compound & space group & system & experimental value & theory & remark & result \\
\hline
Cd2Zn3SSe4 & R3m & - & - & PBEsol & doubtful & low-frequency dielectric constant 11 \\
HfMo5 & P4/mmm & - & - & PBEsol+DMFT & - & largest long-lived d-shell local moment in the paramagnetic state 0.089 Bohr magnetons; highest instantaneous on-site magnetic moment of the d electrons 1.760 Bohr magnetons; quasiparticle mass enhancement 1.093 \\
Ag2HgSnSTe3 & Cm & - & - & TM & - & computed lowest direct bandgap 0.384 eV \\
NaRbO & F-43m & - & - & vdW-DF-cx & doubtful & directionally averaged hole effective mass (harmonic mean) 3.089 m0 \\
Sn2Pb2S3Se & Cm & - & - & HSE06 & - & E_form -0.5 eV atom⁻¹ \\
Mg3BeSeTeS2 & Cm & +1.6% strain applied along the [010] axis & - & PET-OMat-S+D3(BJ) (machine-learned potential) & - & strain energy Es 1.024 meV per atom; uniaxial stress σ (positive in tension) 0.875 GPa \\
AlIn2ScN4 & P2/m & - & - & PBEsol & - & bulk modulus K 203 GPa \\
Pt5S3Se5Te2 & P3m1 & -1% biaxial strain in the (0001) plane & - & rVV10 & - & wavenumber of the lowest-lying optical phonon at the Brillouin zone centre (negative if imaginary) 13.15 1/cm \\
AgRbC2 & P4/mmm & - & - & r2SCAN+D3(BJ) & - & low-frequency dielectric constant 6 \\
wurtzite zinc telluride & - & - & - & PET-OMAD-S (machine-learned potential) & - & energy difference ΔE with respect to the zincblende phase 3.56 meV per atom \\
InAu2Ti3 & P4/mmm & - & - & MACE-MPA-0 (machine-learned potential) & - & V/N 18 A^3/atom \\
LiLa2AgO2Se2 & P-4m2 & - & - & r2SCAN+D3(BJ)-ATM & - & directionally averaged hole effective mass (harmonic mean) 0.582 m0 \\
Li2K3I5 & Imm2 & - & - & MACE-MPA-0 (machine-learned potential) & - & V/N 41 A^3/atom \\
AlSr3PO3 & P63/mmc & - & - & SevenNet-0 (machine-learned potential) & - & bulk modulus K 40 GPa \\
molybdenum mononitride (MoN) & P63/mmc & +0.5% strain applied along the [0001] axis & unstrained MoN (P63mc): band gap = 0 eV (a metal, no gap) & LDA (VWN) & - & computed bandgap 0.0 eV \\
molybdenum diphosphide (MoP2) & Cmc21 & -1.5% strain applied along the [100] axis & - & r2SCAN-L & - & average DOS within approximately ±0.2 eV of the Fermi level 0.168 states/eV per atom; strain energy Es 2.988 meV per atom; uniaxial stress σ (positive in tension) -4.113 GPa \\